First-principles data

| formula | symmetry | case | theory | remark | computed energy band gap [eV] | experimental value |
|---|---|---|---|---|---|---|
| FeInLa₂O₆ | R3̄ | - | MS-PBEl | not the ground state | 0.00 | - |
| Ag₂Te₃Mo₃O₁₆ | C2 | - | DFT-HSE06 | - | 3.30 | band gap 2.85 eV |
| Zn₄Hg₂S₃Se₃ | P3m1 | [0001] axis strained uniaxially by -2% | DFT-PBEsol | - | 0.53 | - |
| In₂Y₄O | I4/mmm | - | WC | - | 0.00 | - |
| helium | Pm3̄n | - | r2SCAN+D3(BJ) | - | 18.18 | - |
| Zn₅Hf | Cmmm | - | HSE12s | - | 0.00 | - |
| Al₄Pd₅Zn | P4/mmm | - | HISS | - | 0.00 | - |
| LiTlZrF6 | P312 | +1.5% biaxial strain in the (0001) plane | BEEF-vdW | - | 5.61 | - |
| NbSi | Cmcm | - | SOGGA | - | 0.00 | - |
| NbCuO₃ | C2/m | (001) in-plane biaxial strain of +2%, no out-of-plane cell relaxation | r2SCANh | - | 1.91 | unstrained NbCuO3 (C2/m): band gap 1.89 eV (powder, diffuse reflectance) |
| Mo₃GeSi₂ | P4/mmm | - | LDA (VWN) | - | 0.00 | - |
| Ga2SeTe2 | R-3m | - | DFT-HSE06 | - | 0.00 | Ga2SeTe2 (defect zincblende with ordered vacancy planes, F-43m): band gap 1.22 eV (optical transmission and reflectance) |